First-principles data

formula	space group	case	method	cell volume per atom [Å^3/atom]	experiment
LiAuGe	P63/mmc	-	r2SCAN meta-GGA	16.6	-
A-lanthana	-	+2.4% (0001) biaxial strain	PET-OMat-S (machine-learned potential)	16.9	unstrained La2O3 (Ia-3): volume = 18.62 Å³/atom (diffraction)
AlB$_2$N$_2$P	I$\bar{4}$m2	-	r2SCAN+rVV10	9.3	-
ordered PbS$_{0.5}$Te$_{0.5}$	R$\bar{3}$m	-	DFT (PBE)	31.4	-
YBi2O4Cl	P4/mmm	-	DFT (PBEsol)	16.3	volume = 16.46 Å³/atom (diffraction)
TaNb$_2$C$_3$	P$\bar{3}$m1	-	AM05	11.1	-
Ta$_2$Co	I4/mcm	-	DFT (PBE)	15.6	volume = 15.49 Å³/atom (diffraction)
zinc-blende AlP	F-43m	+2% uniaxial strain along [111]	GFN1-xTB (tight binding)	21.8	-
wurtzite cadmium telluride	-	-	DFT (PBEsol)	34.4	CdTe (F-43m): volume = 34.01 Å³/atom (diffraction)
ordered Mg$_{0.75}$Zn$_{0.25}$O	P4/mmm	-0.8% (001) biaxial strain	r2SCAN meta-GGA	9.3	-
B1 calcium sulphide	-	-	DFT (PBE)	23.4	volume = 23.03 Å³/atom (diffraction)
ordered Sc$_{0.5}$In$_{0.5}$N	R3m	under uniaxial strain of +0.75% in the [11$\bar{2}$0] direction	DFT (PBE)	15.4	-